DFT results

Calculations on brucite MDH (space group P$\bar{3}$m1, No. 164) with r2SCAN+rVV10 yield a layer exfoliation energy of 35.2 meV Å⁻².

Calculations on PI3 (space group P213) with HSE06+D3 yield a magnetization M of 0.0 μ_B/atom.

With HSE, we obtain for orthorhombic Cs$_2$RbLu$_3$O$_6$ (space group Cmcm, No. 63) a formation energy from the elements of -2.7 eV per atom.

With r2SCAN+rVV10, we obtain for trigonal Be$_2$As$_2$O$_7$ (space group P$\bar{3}$1m, No. 162) an atomic volume of 11 Å³/atom.

Calculations on half-Heusler MnRhSb with r²SCAN yield a bulk elastic modulus of 121 GPa.

With r²SCAN, we obtain for BiEuSe2F (space group #129) a magnetization M of 1.4 μ_B/atom.

With r2SCAN+U, we obtain for tetragonal Y$_2$MnO$_4$(AsO$_4$) (space group I$\bar{4}$m2, No. 119) a max. atomic moment of 1.53 μ_B, a magnetization of 0.00 T and an energy change from FM to the most stable non-FM ordering of -1 meV per magnetic atom.

With r2SCAN+rVV10, we obtain for monoclinic Ru$_2$SbS$_3$ (space group C2/m, No. 12) a formation energy from the elements of -0.6 eV per atom.

Calculations on monoclinic Li$_2$Ni$_3$SnO$_8$ (space group C2/m, No. 12) with r2SCAN+U yield a magnetization M of 0.1 μ_B/atom.

Calculations on VCO3 (space group R-3c) with GGA-PBE yield a formation energy from the elements of -1.5 eV per atom.

With GGA-PBE, we obtain for hexagonal Pt$_2$TaAl (space group P6$_3$/mmc, No. 194) a formation energy from the elements of -0.8 eV per atom.

As measured, BiFeO3 (R3c) has a saturation magnetisation of 0.0013 T (298 K, approximate, epitaxial film of an antiferromagnet). As measured, BiFeO3 (perovskite, R3c) has an ordered moment of 3.7 μB (for Fe, neutron diffraction). Calculations on monoclinic bismuth iron oxide (space group Cm, No. 8) with r2SCAN+U yield a max. atomic moment of 3.84 μ_B, a magnetization of 0.00 T and an energy change from FM to the most stable non-FM ordering of -49 meV per magnetic atom.

With r2SCAN+U, with Eu²⁺ and U = 5 eV, we obtain for Sr3EuN2Cl2 (space group Cm) a position of the lowest unoccupied 4f level (r2SCAN+U) of 10.7 eV and an uppermost filled 4f level position calculated with r2SCAN + Hubbard U of 0.5 eV.

With r2SCAN+rVV10, we obtain for SrScF5 (space group P4/nmm) an atomic volume of 13 Å³/atom.

As measured, MnO2 (P42/mnm) has an ordered moment of 2.34 μB (for Mn). Calculations on MnO2 (space group P2/m) with GGA-PBE yield a max. atomic moment of 2.23 μ_B, a magnetization of 0.00 T and an energy change from FM to the most stable non-FM ordering of -87 meV per magnetic atom.

With r²SCAN, we obtain for MoH (space group Fm-3m) a density ρ of 9.24 g cm⁻³, a signed distance to the hull of all other phases (positive above) of 61 meV/atom, a cohesive energy (E$_{coh}$) of 3.92 eV per atom and a DOS(E$_F$) of 0.47 per eV per atom.

With r2SCAN+U, we obtain for orthorhombic FeCrI$_2$F$_2$ (space group Pmna, No. 53) an atomic volume of 22 Å³/atom.

Experimentally, SrSi2 (I41/amd) has a formation enthalpy of -120.9 kJ/mol, or -0.4177 eV/atom (298 K, Knudsen effusion mass spectrometry and weight loss). Calculations on hexagonal strontium disilicide (space group P6/mmm, No. 191) with r²SCAN yield a formation energy from the elements of -0.4 eV per atom.

When KMgSb (P4/nmm) is measured, the volume is 31.65 Å³/atom (diffraction). With GGA-PBE, we obtain for tetragonal KMgSb (space group P4/nmm, No. 129) an atomic volume of 33 Å³/atom.

Calculations on monoclinic Ga(SO$_4$)F (space group C2/c, No. 15) with r2SCAN+rVV10 yield a density ρ of 3.99 g cm⁻³, a signed distance to the hull of all other phases (positive above) of -12 meV/atom and a cohesive energy (E$_{coh}$) of 4.55 eV per atom.

With r2SCAN+rVV10, we obtain for orthorhombic MnMoTeO$_6$ (space group P2$_1$2$_1$2, No. 18) a formation energy from the elements of -1.8 eV per atom.

Calculations on monoclinic Cs$_3$BAs$_2$ (space group C2/c, No. 15) with r2SCAN+rVV10 yield a magnetization M of 0.0 μ_B/atom.

Calculations on monoclinic (SeCl$_3$)(SO$_3$Cl) (space group P2$_1$, No. 4) with r2SCAN+D4 yield a magnetization M of 0.0 μ_B/atom.

With r2SCAN+rVV10, we obtain for monoclinic MgMn$_2$Cl$_6$ (space group C2/m, No. 12) a max. atomic moment of 4.44 μ_B, a magnetization of 0.00 T and an energy change from FM to the most stable non-FM ordering of -4 meV per magnetic atom.